Calculated properties

With MACE-MPA-0 (machine-learned potential), we obtain for LiMgPdSn-type VFeCoSi (remark: without LO-TO splitting) a top optical phonon of 333 cm-1.
With HSE06, we obtain for Rb₂TaSBr₅ [I4mm] (remark: without LO-TO splitting) a top optical phonon of 487 cm-1.
Calculations on RbLi2InBr5Cl [P1] (at 2 GPa) with r2SCAN (remark: without LO-TO splitting) yield a top optical phonon of 310 cm-1.
Calculations on ordered VW₀.₅Mo₀.₅ [Fm3̄m] (external pressure of 3 GPa) with HSEsol (remark: without LO-TO splitting) yield a top optical phonon of 314 cm-1.
Calculations on RaAuSeF [P4/nmm] (at the lattice parameters of RaAuSF) with r2SCAN (remark: without LO-TO splitting) yield a top optical phonon of 270 cm-1.
Calculations on AuSbO4 [C2/c] with PBEsol (remark: without LO-TO splitting) yield a top optical phonon of 689 cm-1.
Calculations on RbTlBa₂Br₆ [R3] with PET-OMat-S (machine-learned potential) (remark: without LO-TO splitting) yield a top optical phonon of 125 cm-1.
Calculations on GdCuO₂ [P6₃/mmc] with r2SCAN (remark: without LO-TO splitting) yield a top optical phonon of 726 cm-1.
With PBEsol, we obtain for Zr₃HfCN₃ [I4mm] (remark: without LO-TO splitting) a top optical phonon of 585 cm-1.
As measured, Si0.5Ge0.5 (diamond-type random alloy, Fd-3m) has a highest zone-centre phonon of 490 cm⁻¹ (film, 300 K, Raman scattering). With GFN1-xTB (tight binding), we obtain for wurtzite SiGe [P63mc] (+2.4% shear strain between [11-20] and [0001]) (remark: without LO-TO splitting) a top optical phonon of 333 cm-1.
Calculations on Cs₃Ag₂Cl₂Br₃ [I4/mmm] with PBEsol (remark: without LO-TO splitting) yield a top optical phonon of 196 cm-1.
Calculations on Ba2AgN [R3m] with PBEsol (remark: without LO-TO splitting) yield a top optical phonon of 341 cm-1.
Calculations on AlVPd2 [P4/mmm] with PBEsol (remark: without LO-TO splitting) yield a top optical phonon of 317 cm-1.
Calculations on TaW₃Mo₄ [Pmmm] (-1.5% equibiaxial strain in (100)) with PBEsol (remark: without LO-TO splitting) yield a top optical phonon of 283 cm-1.
With SevenNet-l3i5 (machine-learned potential), we obtain for KLi₂Sb [Fm3̄m] (remark: without LO-TO splitting) a top optical phonon of 210 cm-1.
With HSE06, we obtain for TiCd₂Sn [P4/mmm] (remark: without LO-TO splitting) a top optical phonon of 205 cm-1.